DFT results

We ran PET-OMAD-S (machine-learned potential) on AlAsGaIn2Sb3 [Cm] and found that its formation energy is -0.12 eV per atom.

We ran AM05 on a substitutional N impurity at the H site (NH) in H4Li4Rh [I4/m] (site fraction 1/16) and found that its density of states within about 0.4 eV of the Fermi level is 0.135 states/eV per atom.

When a neutral P vacancy (VP) in AlAsInP [Pmm2] (periodic cell with 32 atoms) is calculated with DFT-PBEsol (remark: doubtful), the net spin moment of the cell is 0.481 μB and the largest spin moment on one atom is 0.042 μB.

We ran DFT (LDA) on boron nitride [P-6m2] and found that its calculated smallest direct gap is 4.259 eV. Measurements on BN (hexagonal (layered), P63/mmc) find a smallest direct gap of 6.42 eV (film, 300 K, photocurrent excitation spectroscopy).

When the (100) surface of SrGa4 [I4/mmm] (8.8 Å film) is calculated with PET-OMAD-S (machine-learned potential), the surface energy is 0.66 J/m².

When In2Ga2PAs3 [Pmm2] is calculated with DFT-PBEsol (remark: doubtful: the gap is so narrow that the bands may be crossed or inverted), the calculated band gap is 0.04 eV.

We ran DFT-PBE on CuInSTe [I212121] and found that its formation energy is -0.34 eV per atom.

When the (001) surface of Nb2Ta3 [C2/m] (10.3 Å thick film) is calculated with DFT (LDA), the mean distance to the nearest neighbour is 2.709 Å, the distance between the film's outermost nuclei is 8.836 Å and the shortest distance between two atoms is 2.636 Å.

When the (11-20) surface of Cd2HgSeTe2 [P3m1] (4.5 Å thick film) is calculated with hybrid DFT (HSE06), the electron affinity is 3.34 eV.

We ran DFT-PBEsol on the (100) surface of NbO4Ti [I-4m2] (3.9 Å thick film) and found that its surface energy is 0.62 J/m².

When Ge3O16SiSn4 [Immm] is calculated with RPBE (remark: doubtful: it includes the strain energy of another functional's geometry), the formation energy is -1.46 eV per atom.

We ran DFT-PBE on the (110) surface of titanium nitride (7.5 Å thick film) and found that its mean distance to the nearest neighbour is 2.030 Å, its distance between the film's outermost nuclei is 5.944 Å and its shortest distance between two atoms is 1.986 Å.

We ran MS2 on a substitutional B impurity at the C site (BC) (next to 1 Si and 3 Ti) in C2SiTi [R3m] (site fraction 1/14) and found that its largest spin moment on one atom is 0.246 μB.

We ran rev-vdW-DF2 on rubidium cadmium bromide [Pm-3m] and found that its longitudinal speed of sound in a polycrystal is 3.245 km/s, its transverse speed of sound in a polycrystal is 1.732 km/s and its elastic Debye temperature is 178.4 K.

When Cd4Mg2SeTe5 [Cm] is calculated with MACE-MPA-0+D3(BJ) (machine-learned potential), the shear modulus (Hill average) is 11.22 GPa, the Young's modulus (Hill average) is 30.71 GPa, the highest zone-centre vibration of the computed cell is 275.2 cm⁻¹ and the energy of mixing from Cd6SeTe5 and Mg6SeTe5 in the Cm structure is 7.396 meV/atom.

We ran DFT (r2SCAN) on a substitutional Al impurity at the Ni site (AlNi) (10-fold site) in Ge2Ni3PtSi2 [Amm2] (site fraction 1/12) and found that its density of states within about 0.4 eV of the Fermi level is 0.330 states/eV per atom.

We ran DFT-PBE on the (10-11) surface of trigonal Te [P3121] (14.8 Å film) and found that its surface energy is 0.46 J/m².

We ran HSE06@PBE on vacancy-ordered double perovskite rubidium hexachlorotellurate and found that its calculated smallest direct gap is 3.648 eV.

When SrGe2 [P-3m1] is calculated with hybrid DFT (HSE06), the calculated band gap is 0.00 eV.

When a substitutional Ag impurity at the Ni site (AgNi) (site 2 of 3) in Ni3PtSi4 [Pm] (site fraction 1/12) is calculated with optB88-vdW, the density of states within about 0.4 eV of the Fermi level is 0.307 states/eV per atom.

We ran DFT (r2SCAN) on Br2H4MnO2 [C2/m] (remark: not the ground state) and found that its volume is 14.7 Å³ per atom.

We ran DFT-PBEsol on the (110) surface of B2 MgAg [Pm-3m] (11.6 Å film) and found that its surface energy is 0.98 J/m².

We ran PET-OMAD-S (machine-learned potential) on neutral antisite W on the Ti sublattice (WTi) (site 4 of 4) in Ge6Ti9W [Amm2] (32-atom simulation cell, with respect to the elemental phases) and found that its formation energy is 1.37 eV.

When a neutral N vacancy (VN) (next to 3 In and 3 Sc) in In2N5Sc3 [C2/m] (30-atom simulation cell, with respect to the elemental phases) is calculated with DFT-PBEsol, the formation energy is 2.33 eV.